Computed values

At the PBE level, a sheet of GeSc₂Te₄ (+1.6% uniaxial strain along a shortest lattice vector) shows a calculated energy band gap of 0.8 eV.

According to GFN1-xTB (tight binding), ordered Ga₀.₇₅Al₀.₂₅As₀.₇₅Sb₀.₂₅ in P3m1 has a V/N of 25 A^3/atom.

At the PBEsol level, CdZn₂Te₃ in P6₃mc shows a softest optical mode frequency at q = 0 (negative if unstable) of 21.32 1/cm.

According to PBEsol, ordered Al₀.₅Ga₀.₅P in P4̄m2 (-2.25% uniaxial strain along [110], other dimensions held) has a strain energy E_s of 4.293 meV per atom and a σ (uniaxial, tension positive) of -2.996 GPa.

At the MACE-MPA-0 (machine-learned potential) level, Al₃Ge in P6₃/mmc shows a V/N of 17 A^3/atom.

According to MACE-MPA-0 (machine-learned potential), SnPbSi₂O₈ in Pmmm has a softest optical mode frequency at q = 0 (negative if unstable) of -307.0 1/cm.

According to LDA (VWN), Ru7Pt in Im-3m has a maximum local spin moment of 0.000 μ_B.

According to PBE+U, Mn₂NbVO₇ in Ima2 has a lattice parameter a of 7.037 Å, a b of 10.16 Å and a lattice parameter c of 7.430 Å.

According to LDA, KYSn₂O₆ in P4/mmm has a m_h* (harmonic average over directions) of 1.529 m_0.

According to B3LYP, NbP (niobium phosphide) in I4₁md (-1.5% biaxial strain in the (100) plane) has a calculated energy band gap of 0.0 eV. Experiment gives unstrained NbP (non-centrosymmetric tetragonal, I41md) a band gap of 0 eV (metallic, no gap).

According to r2SCAN+rVV10, ReSSe in R3m (on the lattice of WSSe) has a density of electronic states g(E) within roughly 0.2 eV on either side of the Fermi level of 0.902 states/eV per atom and a mean carrier speed at the Fermi energy of 2.529 10⁵ m/s.

According to PBE0, CsFeS₂ in Immm has a calculated energy band gap of 3.4 eV.

At the LDA level, KGaCuAs₂ in P4̄m2 shows a V/N of 24 A^3/atom.

According to r2SCAN+D3(BJ), TaMo₃S₅Te₃ in Pm (+2.4% uniaxial strain along [100]) has a density of electronic states g(E) within roughly 0.4 eV on either side of the Fermi level of 0.278 states/eV per atom.

According to LDA, Cr₂S₃ (chromium sesquisulfide) in R3̄ has a maximum local spin moment of 2.043 μ_B. Experimentally, it has an ordered moment of 1.36 μB (β, for Cr, 4.2 K, Cr II site).

According to r2SCAN, HfAgGa2 in P4/mmm (-3% biaxial strain in the (001) plane) (remark: doubtful) has a strain energy E_s of 21.39 meV per atom.